Within WC, the (101) surface of InTe [I4/mcm] (5.4 Å film) is found to have a valence band maximum below the vacuum level of 4.6 eV. Within r2SCAN+D3(BJ), InGaSeTe [R3m] is found to have a lattice parameter a of 4.046 Å, a c-axis length of 25.34 Å, a calculated density of 5.424 g/cc, an avg. NN distance rNN of 2.632 Å and an avg. interlayer spacing of 8.447 Å. Zr2CN [R-3m, rhombohedral] was studied in PBEsol, where its cell volume per atom equals 12 A^3/atom. The (010) surface plane of LiBO2 [P21/c, monoclinic] (film thickness 10.9 Å) was studied in HSE06@PBE, where its calculated band-gap energy equals 6.9 eV. When bulk LiBO2 (P21/c) is measured, the optical gap is 7.56 eV (vacuum-UV transmission cutoff). Within PBEsol, a Mg-for-Na substitution (site 2 of 2) in Na2BiSbO6 [R3, rhombohedral] (1/8 substitution) (remark: doubtful: it includes the strain energy of another functional's geometry) is found to have an energy of substitution of -1.8 eV. Within PBEsol, a S-for-N substitution (5-fold site) in Ta4N5 [I4/m, tetragonal] (1/20 substitution) is found to have an energy of substitution of 2.4 eV. AlGaAs2 [P3m1] was studied in PBEsol, where its lattice parameter a equals 4.011 Å, its c-axis length equals 6.600 Å, its calculated density equals 4.452 g/cc, its avg. NN distance rNN equals 2.460 Å and its shortest nearest-neighbor distance equals 2.455 Å. Within optB88-vdW, an atomically thin sheet of PdPtSTe [R3m, rhombohedral] (layer count 2) (remark: doubtful) is found to have a workfunction of 5.6 eV. Within PET-OMAD-S+D3(BJ) (machine-learned potential), β-Ge3N4 is found to have an enthalpy of formation of -0.3 eV per atom. In experiments on Ge3N4 (phase not stated), the formation enthalpy is -65.27 kJ/mol (298 K). Within r2SCAN+rVV10, Hf3Ge3N4O6 [Amm2, orthorhombic] is found to have a cell volume per atom of 12 A^3/atom. Within PBE, a Ge-for-Si substitution in quartz (SiO2) [P3121, trigonal] (1/9 substitution) is found to have an energy of substitution of 3.7 eV. A neutral Si monovacancy (4-fold site) in ordered Ge0.5Si2.5N4 [R-3m, rhombohedral] (28 atoms per supercell, pure elements as reference) was studied in PBEsol, where its E_form equals 10.2 eV. Within PBEsol+D3(BJ), Hg substituting for Ga in a sheet of GaAlO3 (1 in 7) (remark: doubtful) is found to have a workfunction of 8.3 eV. Within PBE, Hf2NbN3 [P-3m1, trigonal] is found to have a cell volume per atom of 11 A^3/atom. An atomically thin sheet of 3R-MoS2 (layer count 4) was studied in PBE+D3(BJ), where its cleavage energy Ecl equals 0.6 J/m². Within SevenNet-l3i5 (machine-learned potential), the (11-20) surface plane of NbP [P-6m2, hexagonal] (film thickness 8.2 Å) is found to have a surface formation energy of 2.1 J/m². PdPtSe2S2 [P-1, triclinic] was studied in PBE (remark: doubtful: it relaxed to a cell whose proportions differ from the given one's by over 8%), where its directionally averaged hole effective mass (harmonic mean) equals 1.280 m0 and its energy relative to the composition-weighted average of PdSeS and PtSeS in their P21/c forms equals -1.130 meV per atom. Within PBE, the (110) surface plane of B2 TiZn [Pm-3m, cubic] (film thickness 13.1 Å) (remark: doubtful: it includes the strain energy of another functional's geometry) is found to have a surface formation energy of 2.1 J/m². Within PBE+D4, the (11-20) surface plane of ordered Cs0.5Rb0.5H [R-3m, rhombohedral] (film thickness 10.7 Å) is found to have a valence band maximum below the vacuum level of 2.9 eV. A neutral Mg monovacancy in Sr2MgReO6 [Fm-3m, cubic] (supercell size: 40 atoms) was studied in PW91 (remark: doubtful), where its DOS within ~0.4 eV of EF equals 0.231 states/eV per atom, its net spin magnetisation per cell equals 0.090 μ_B and its largest atomic spin magnetic moment equals 0.017 μ_B. Within SevenNet-0 (machine-learned potential), CuSeO4 [Cmcm, orthorhombic] is found to have a cell volume per atom of 13 A^3/atom. Cs4SnTeS3 [R3m] was studied in PET-OMAD-S (machine-learned potential), where its cell volume per atom equals 40 A^3/atom. Within SevenNet-0 (machine-learned potential), an As-for-Ge substitution (site 3 of 3) in ordered Ge0.375Si0.625 [P3m1, trigonal] (1/12 substitution) is found to have an energy of substitution of -0.1 eV. Within PBEsol, a neutral O vacancy in WO3 [Pm-3m] (32-atom cell) (remark: doubtful: the moment doesn't fit the electron count, so bands are partly filled on this k-mesh) is found to have a calculated max. energy gap near EF of 0.418 eV and a calculated energy gap between occupied and unoccupied states of 0.000 eV. In the lab, undoped WO3 (P21/c) shows a band gap of 2.8 eV (approximate). Within LDA, RuIr2NiAl4 [R-3m, rhombohedral] is found to have an enthalpy of formation of -0.9 eV per atom. An Ag-for-Ni substitution (site 4 of 6) in ordered NiGe0.125Si0.875 [Cm, monoclinic] (doped with 12.5% silver) was studied in rev-vdW-DF2, where its DOS within ~0.4 eV of EF equals 0.330 states/eV per atom. Within PBEsol, Ag2MgGeTeS3 [Cc, monoclinic] is found to have an enthalpy of formation of -0.4 eV per atom. Cs2TeI6 [Fm-3m, cubic] was studied in LDA, where its calculated minimum direct band gap equals 1.542 eV. Within HSE06, a neutral Pt monovacancy (next to 6 S) in a sheet of ordered PtSe0.25S1.75 (supercell size: 36 atoms) (remark: doubtful) is found to have a valence band maximum below the vacuum level of 6.6 eV. P substituting for As in CaNi2As2 [I4/mmm] (1 in 10) was studied in LDA (remark: doubtful: it includes the strain energy of another functional's geometry), where its energy of substitution equals -0.6 eV. Within r2SCAN+D4, the (111) surface plane of alpha-CaF2 (film thickness 9.4 Å) is found to have a valence band maximum below the vacuum level of 8.5 eV. Measurements on CaF2 (Fm-3m) find an ionisation energy of 11.96 eV (printed as work function, counted from valence band top). The (11-20) surface of CdHgS2 [P3m1] (8.3 Å film) was studied in PET-OMat-S+D3(BJ) (machine-learned potential), where its surface formation energy equals 0.4 J/m².